MACE-MPA-0+D3(BJ) (machine-learned potential) run on In8SSe5Te2 (Pm, No. 6) finished: shear modulus (Hill average) = 13.17 GPa, Young's modulus (Hill average) = 34.07 GPa
optB86b-vdW run on Ge2Sc2Te5 (P-3m1), +1% uniaxial strain along [1-100] (remark: doubtful) finished: mean electron effective mass = 0.49 m_e
PET-OMat-S (machine-learned potential) run on Al10MoW (P312, No. 149) finished: bulk modulus = 143 GPa
r²SCAN0 run on InS (C2/m, No. 12), (001) in-plane biaxial strain of +1%, no out-of-plane cell relaxation finished: calculated band gap = 2.3 eV; vs expt.: unstrained InS (orthorhombic, Pnnm): band gap 2.11 eV (single crystal, 10 K, optical absorption)
r²SCAN+rVV10 run on CdI2 (R-3m) finished: calculated smallest direct gap = 2.564 eV; vs expt.: CdI2 (P63mc): smallest direct gap 3.8 eV (at an unstated temperature, by optical reflectivity, on a single crystal)
DFT (PBE) run on AlIn3N4 (Pm, No. 6), -0.75% [010] uniaxial strain finished: energy relative to the unstrained cell = 0.507 meV/atom, uniaxial stress, positive in tension = -1.323 GPa
DFT (PBE) run on NbSSe3W, 2D sheet finished: density of states within about 0.2 eV of the Fermi level = 0.628 states/eV per atom
WC run on C2HfTa (P4/mmm, No. 123) finished: volume = 12 Å³/atom
DFT (PBEsol) run on AlTi (P-6m2, No. 187), external pressure of 12 GPa finished: change in volume = -8.785 %
r2SCAN meta-GGA run on Sn2GeC (P-4m2), -1% biaxial strain in the (001) plane finished: energy relative to the unstrained cell = 2.112 meV/atom, mean in-plane stress, positive in tension = -1.389 GPa
PBE+D3 run on GaAlAsSb (R3m) finished: volume = 26 Å³/atom
DFT-LDA run on Cl2MnS4Sc2 (I4/mmm, No. 139) finished: net magnetic moment = 0.3 μB/atom
EAM (force field) run on Fe3PtPd4 (P4/mmm) finished: elastic constant C44 = 90.80 GPa, Poisson's ratio (Hill average) = 0.352, longitudinal speed of sound in a polycrystal = 4.712 km/s, transverse speed of sound in a polycrystal = 2.253 km/s, elastic Debye temperature = 316.3 K
GFN1-xTB (tight binding) run on B3GaN3P (Pmm2, No. 25), external pressure of 4 GPa finished: hole mass (harmonic mean over directions) = 0.627 m_e
rSCAN run on GeSi2O6 (C2) (remark: doubtful: it includes the strain energy of another functional's geometry) finished: formation energy = -2.5 eV/atom
DFT (PBE) run on CdO3Sn (C2/m, No. 12) finished: mean electron effective mass = 0.17 m_e
GW (G0W0@PBE) run on AgO3Ta (Pm-3m, No. 221), (001) in-plane biaxial strain of +4.5%, no out-of-plane cell relaxation finished: calculated smallest direct gap = 3.294 eV
BLYP+U run on LiCuO (I4/mmm) finished: calculated smallest direct gap = 2.328 eV
DFT-LDA run on rutile MoO2 (P42/mnm, No. 136) finished: density of states within about 0.2 eV of the Fermi level = 0.820 states/eV per atom, spin polarisation near the Fermi level = 29.61 %, largest spin moment on one atom = 1.274 μB
PBE+SOC run on Br6Cs2CuY (Fm-3m, No. 225) finished: volume = 34 Å³/atom
HSE06@PBE run on In2SeS (Pmn21), +1.6% biaxial strain in the (001) plane, other dimensions held finished: calculated smallest direct gap = 2.144 eV
PBE+U run on Li2MnNiF7 (Imma) finished: largest spin moment on one atom = 3.850 μB
PBEsol+D3(BJ) run on GaAl2Sb2As (P3m1) finished: calculated smallest direct gap = 0.310 eV
DFT-LDA run on Al4NbTi (F222, No. 22) finished: density of states within about 0.2 eV of the Fermi level = 1.128 states/eV per atom, largest spin moment on one atom = 0.000 μB